AsO$_{3}$Pb (Fm-3m, #225) was studied in HSE06@PBE, where its calculated VBM–CBM gap equals 1.19 eV. C$_{3}$Ge$_{2}$Si$_{3}$Sn$_{2}$ (R3m, #160) was studied in rev-vdW-DF2, where its lattice constant a equals 3.288 Å, its unit-cell parameter c equals 53.62 Å, its D$_{calc}$ equals 4.991 g/cm^3 and its mean NN distance equals 2.089 Å. MnP-type platinum silicide was studied in r2SCAN, where its N(E) within ~0.2 eV of E$_{F}$ equals 0.208 states/eV per atom. As$_{4}$CdGe$_{2}$Sn (Cm, #8) was studied in PBEsol, where its V/N equals 24.4 Å³/atom. Within PBE, MnO$_{8}$Pd$_{6}$ (Fm-3m, #225) is found to have a N(E) within ~0.4 eV of E$_{F}$ of 0.605 states/eV per atom, a spin polarization near E$_{F}$ of -2.83 % and a max. atomic spin moment m$_{s}$ of 2.799 μ_B. Within LDA, Mo$_{3}$NbS$_{7}$Se (P3m1, #156) is found to have a N(E) within ~0.4 eV of E$_{F}$ of 0.190 states/eV per atom. Mo$_{2}$Nb$_{2}$W (I4/mmm, #139) (-4.5% [100] uniaxial strain) was studied in revPBE, where its N(E) within ~0.2 eV of E$_{F}$ equals 0.545 states/eV per atom. Within PBE, AsFeMn (P4/nmm, #129) (+1.5% [110] uniaxial strain) is found to have a N(E) within ~0.4 eV of E$_{F}$ of 0.741 states/eV per atom, a max. atomic spin moment m$_{s}$ of 3.301 μ_B, an energy difference ΔE with respect to the unstrained lattice of 1.999 meV/atom and a σ (uniaxial, tension positive) of 2.687 GPa. Experiment gives unstrained AsFeMn (Cu2Sb type, P4/nmm) an ordered moment of 3.6 μB (for Mn, M(II) site, mainly Mn). HfO$_{6}$SnSr$_{2}$ (C2/m, #12) (8 GPa) was studied in MACE-MPA-0 (machine-learned potential), where its V/N equals 13.1 Å³/atom. CdGa$_{2}$S$_{4}$ (cadmium thiogallate) (Fd-3m, #227) (+1.2% [001] uniaxial strain) was studied in mBJ (remark: doubtful), where its directionally averaged hole effective mass (harmonic mean) equals 0.830 m₀. In the lab, unstrained CdGa2S4 (I-4) shows a hole mass of 0.59 m_e (single crystal, 10 K, analysis of measured exciton spectra). Within PET-OMat-S (machine-learned potential), NbO$_{5}$Ta (Pm, #6) (6 GPa) is found to have a V/N of 13.8 Å³/atom. Within PBEsol, HgS$_{4}$Zn$_{3}$ (P3m1, #156) is found to have a V/N of 20.7 Å³/atom. Within PW91, HfN$_{2}$Zr (P4/mmm, #123) (remark: doubtful: it includes the strain energy of another functional's geometry) is found to have a ΔE$_{f}$ of -1.76 eV per atom. Hf$_{2}$S$_{3}$Se (P3m1, #156) was studied in PBE+D3(BJ), where its lattice constant a equals 3.534 Å, its unit-cell parameter c equals 12.23 Å, its D$_{calc}$ equals 6.679 g/cm^3 and its mean NN distance equals 2.575 Å. Within AM05, ThMn2 (P63/mmc) (no spin) is found to have a N(E) within ~0.4 eV of E$_{F}$ of 1.877 states/eV per atom. Within MACE-MPA-0 (machine-learned potential), Mg$_{4}$O$_{8}$SiTi (F-43m, #216) is found to have an arithmetic mean of the Voigt and Reuss shear moduli of 90.31 GPa, a Young's modulus E in the Hill approximation of 228.2 GPa, a c$_{11}$ of 265.8 GPa, a c$_{12}$ of 108.2 GPa, a c$_{44}$ of 98.92 GPa and a Poisson's ratio (Voigt–Reuss–Hill average) of 0.263. Within LDA, a two-dimensional crystal of GeBiSbTe₄ is found to have a lattice constant a of 4.200 Å, a mean NN distance of 2.955 Å and an out-of-plane distance between the outermost atoms of 10.96 Å. half-Heusler NiSbSc was studied in PBE, where its arithmetic mean of the Voigt and Reuss shear moduli equals 67.17 GPa, its Young's modulus E in the Hill approximation equals 165.9 GPa, its c$_{11}$ equals 197.1 GPa, its c$_{12}$ equals 57.91 GPa and its c$_{44}$ equals 65.60 GPa. Within r2SCAN, AgNi$_{2}$Sn (F-43m, #216) (remark: doubtful: it includes the strain energy of another functional's geometry) is found to have a ΔE$_{f}$ of 0.18 eV per atom. Within PBE, GeSe$_{3}$Sn$_{2}$ (P-3m1, #164) is found to have a V/N of 26.1 Å³/atom. Within r2SCAN, GeSc2Se2Te2 (I-4m2) (-2% biaxial strain in the (001) plane) is found to have an electron effective mass m* of 0.46 m₀. Ge2SSe (Pm) (+1% biaxial strain in the (001) plane) was studied in r²SCAN+rVV10, where its largest S–ligand distance in the first coordination shell equals 2.464 Å and its lattice strain perpendicular to the (001) planes equals -0.524 %. Within r²SCAN+rVV10, MgO$_{2}$Zn (R3m, #160) (+2% biaxial strain in (10-10), no Poisson relaxation) is found to have a calculated smallest valence-to-conduction band gap at the same k-point of 1.919 eV. As measured, MgO2Zn (alloy, P63mc) has a band gap of 4.5 eV (film). Within rev-vdW-DF2, BP (boron phosphide) (P-6m2, #187) ((0001)-plane biaxial strain: -1%) is found to have a lattice strain perpendicular to the (0001) planes of -0.117 %. Within PBEsol, C$_{5}$Zr$_{6}$ (C2/m, #12) is found to have a V/N of 13.9 Å³/atom. Within PBEsol, HgZnSe2 (P2) is found to have a D$_{calc}$ of 7.770 g/cm^3, a mean NN distance of 2.491 Å, a lattice constant a of 7.136 Å, a cell length b of 4.086 Å, a unit-cell parameter c of 9.322 Å and a cell angle beta (conventional cell) of 90.27 degrees. Within LDA, β-Si3N4 (P63/m) (started as P63/m) is found to have a bulk modulus B of 247 GPa. Experimentally, it has a bulk modulus of 220 GPa (β, ceramic, isotropic polycrystal). Mn2PtNi5 (P4/mmm) was studied in PET-OMat-S (machine-learned potential), where its c$_{44}$ equals 129.8 GPa, its Poisson's ratio (Voigt–Reuss–Hill average) equals 0.268, its polycrystalline longitudinal elastic wave velocity v$_{l}$ equals 5.269 km s⁻¹, its transverse acoustic velocity v$_{T}$ in polycrystalline form equals 2.965 km s⁻¹ and its θ$_{D}$ from elastic constants equals 429.8 K. Within HSE06@PBE, ilmenite-type lithium tantalate (R-3, #148) is found to have a calculated smallest valence-to-conduction band gap at the same k-point of 6.331 eV. Measurements on LiTaO3 (R3c) find a smallest direct gap of 4.9 eV (298 K). InP (indium phosphide) was studied in LDA (remark: without LO-TO splitting), where its highest phonon wavenumber at q = 0 (without LO–TO splitting) equals 303 cm^-1. Measurements on InP (F-43m) find a highest zone-centre phonon of 306.9 cm⁻¹ (zinc blende (B3), confocal micro-Raman). In$_{2}$MnO$_{6}$Sr$_{2}$ (I4/mmm, #139) was studied in r2SCAN, where its max. atomic spin moment m$_{s}$ equals 3.830 μ_B. An ultrathin sheet of Bi$_{4}$S$_{3}$Te$_{3}$ (strained +0.8% along both in-plane axes) was studied in PBE+D3(BJ), where its electron affinity χ equals 5.05 eV.